DFT results

ordered Ga0.5Al0.5Sb [No. 156], ε_[0001] = -1%, uniaxial; PBEsol; computed bandgap: 0.15 eV
YC2 [No. 69]; HISS+SOC; computed bandgap: 0.00 eV; vs experiment: YC2 (I4/mmm): band gap = 0 eV (a metal, no gap)
MoB3 [No. 166]; LDA; computed bandgap: 0.00 eV
CaZn2Bi2 [C2/m]; optB86b-vdW; computed bandgap: 0.00 eV
Cu2SiO4 [No. 122], (001) plane strained biaxially by +1.6%, remaining dimensions unchanged; HSE06 (remark: doubtful); computed bandgap: 2.56 eV
CdZn4Te5 [R3m]; HSE06; computed bandgap: 1.83 eV
Bi2HfBaO8 [No. 12]; evGW@r2SCAN; computed bandgap: 2.46 eV
Co2NbSi2 [I4/mmm], +1.6% biaxial strain in the (100) plane; mBEEF; computed bandgap: 0.00 eV
WSSe [No. 160], +1% (0001) biaxial strain; B3LYP; computed bandgap: 1.81 eV; vs experiment: WSSe (R3m): optical gap = 1.84 eV (film, 1 layer, photoluminescence band centre)
ordered Na0.5Li0.5NbS2 [No. 164]; HSE06; computed bandgap: 1.09 eV
Zn2AgV [No. 123]; r2SCAN+D3(BJ)-ATM; computed bandgap: 0.00 eV
GaIrTiMg [No. 216], ε_[111] = -1%, uniaxial; PBEsol; computed bandgap: 0.98 eV